Simulation summary

Formula & Symmetry & System & Functional & Remark & Result & measured \\
\hline
A15 Zr3Au & Pm-3n & (211) surface & r²SCAN & - & specific surface energy 1.8 J/m2 & - \\
wolframite-type scandium orthoniobate & #13 & - & HSE06 & - & theoretical direct band gap 5.22 eV; theoretical band gap including spin-orbit coupling 5.20 eV; volumetric mass density 4.83 g/cm^3; formation energy with respect to competing phases -51 meV atom⁻¹ & band gap = 4.8 eV (monoclinic wolframite-type, powder, UV-vis diffuse reflectance) \\
AuPb$_4$Pd & #125 & - & r²SCAN & - & formation energy per atom -0.1 eV/atom & - \\
AlSiTe$_3$ & #162 & - & ensemble Monte Carlo (on r2SCAN's valleys corrected by HSE06) & with couplings borrowed from higher states & electron drift velocity under an applied field of 100 kV/cm 0.66 10⁷ cm/s & - \\
Ta2Te & P4/nmm & - & anisotropic Eliashberg theory in PBEsol, with spin-orbit coupling & - & T$_c$ (anisotropic Eliashberg + SOC) 2.7 K & - \\
GaO$_2$Tl & #46 & - & r2SCANh & without LO-TO splitting & highest-frequency Γ mode without LO–TO splitting 788 cm-1 & - \\
NbPd$_2$ & #71 & - & r²SCAN & - & net magnetic moment μ 0.0 μ_B/atom & - \\
Ga4SnSb2Te & I-42m & - & Boltzmann equation in r2SCAN+rVV10 & - & Wigner coherence term as a fraction of the total lattice thermal conductivity at 300 K (r2SCAN, Boltzmann transport) 1.04 %; r2SCAN+rVV10 anisotropy ratio (max/min) of the lattice thermal conductivity at 300 K 1.12; lowest directional κ$_L$ at 300 K (r2SCAN+vdW) 13.33 W m-1 K-1; mean fractional phonon linewidth ⟨Γ/ω⟩ at T = 300 K from vdW-corrected r²SCAN 0.7 %; Tr(κ$_L$)/3 at 300 K from DFT (r2SCAN) and the Boltzmann transport equation 14.38 W m-1 K-1 & - \\